{"formula": "L12-ordered CoPt₃", "case": "shear strain of +3.6% between the [110] and [001] directions", "xc": "HSE12s", "magnetic moment [μB/atom]": 0.89, "lab value": "unstrained Co0.25Pt0.75 (Pm-3m): saturation moment per atom 0.7 μB"}